crystal & symmetry & system & experiment & method & volume per atom [Å³ per atom] \\
\hline
CdHgSeTe & R3m & - & - & PET-OMAD-S (machine-learned potential) & 31 \\
α-Li2O & - & -1% biaxial strain in the (001) plane & unstrained Li2O (Fm-3m): volume 8.23 Å³/atom (diffraction) & rigid-ion Morse (force field) & 8 \\
antifluorite Na2Se & Fm-3m & +1% biaxial strain in the (111) plane & unstrained Na2Se (Fm-3m): volume 26.31 Å³/atom (diffraction) & r2SCAN & 26 \\
SnSi2 & P3m1 & - & - & GFN1-xTB (tight binding) & 25 \\
IrCu & P-6m2 & - & - & PET-MAD-S 1.6 (machine-learned potential) & 13 \\
HfTaNbN3 & I4mm & - & - & MACE-MPA-0 (machine-learned potential) & 11 \\
diamond (C) & - & +1% biaxial strain in the (001) plane & unstrained C (Fd-3m): volume 5.67 Å³/atom (323 K, diffraction) & PET-OMAD-S+D3(BJ) (machine-learned potential) & 6 \\
fcc Ir & Fm-3m & -3% biaxial strain in the (001) plane & unstrained Ir (Fm-3m): volume 14.15 Å³/atom (diffraction) & PBEsol & 14 \\
rock-salt CaSe & Fm-3m & - & - & optB88-vdW & 26 \\
TiMoC & P3m1 & - & - & r2SCAN+SOC & 13 \\
antifluorite Mg2Sn & Fm-3m & at 1.5 GPa & Mg2Sn (Fm-3m) at ambient pressure: volume 25.73 Å³/atom (diffraction) & PET-OMAD-S (machine-learned potential) & 25 \\
CuAu-ordered GaAlN2 & - & - & - & LAK & 11 \\